First-principles data

We ran DFT (PBEsol) on a neutral missing copper atom (site 2 of 2) in Ni₃Cu₄ [I4/mmm] (simulation box of 35 atoms) (remark: doubtful) and found that its spin polarization near the Fermi level is -24.81 % and its total spin magnetic moment of the cell is 4.338 Bohr magnetons.

When chlorine substituting for selenium (site 2 of 3) in a sheet of ordered MoS₀.₅Se₁.₅ (sublattice concentration 1/18) is calculated with DFT (r2SCAN) (remark: doubtful), the workfunction is 4.30 eV.

When aluminum substituting for manganese (8-fold site) in La₃Mn₂Sb₃O₁₄ [R3̄m] (sublattice concentration 1/4) is calculated with DFT (r2SCAN) (remark: doubtful: the moment doesn't fit the electron count, so bands are partly filled on this k-mesh), the total spin magnetic moment of the cell is 14.37 Bohr magnetons and the highest spin moment of any atom is 4.393 Bohr magnetons.

When SrSb₂O₆ [C2/m] is calculated with vdW-DF2, the computed band gap E_g is 0.83 eV. In the lab, SrSb2O6 (P-31m) shows a band gap of 5.0 eV (powder, optical).

We ran DFT (PBEsol) on a neutral missing titanium atom in ZnTiF₆ [P3̄1c] (supercell size: 48 atoms, reference: pure elements) and found that its ΔE_f is 20.40 eV.

When tantalum substituting for lanthanum in double perovskite MgLa₂GeO₆ (sublattice concentration 1/6) is calculated with LAK (remark: doubtful: it includes the strain energy of another functional's geometry), the substitutional energy is 4.47 eV.

When indium substituting for palladium (11-fold site) in Pd₂Ge [P31m] (sublattice concentration 1/18) is calculated with DFT (r2SCAN), the lattice constant a is 6.858 Å, the lattice parameter c is 3.372 Å, the average distance from the dopant site to its 11 nearest neighbors is 2.859 Å and the relative variation of the volume per atom is 1.584 %.

We ran DFT (r2SCAN) on TiMnTe₄ [P3̄m1] and found that its density of electronic states g(E) within roughly 0.4 eV on either side of the Fermi level is 0.461 states/eV per atom, its spin polarization near the Fermi level is 44.66 % and its highest spin moment of any atom is 3.627 Bohr magnetons.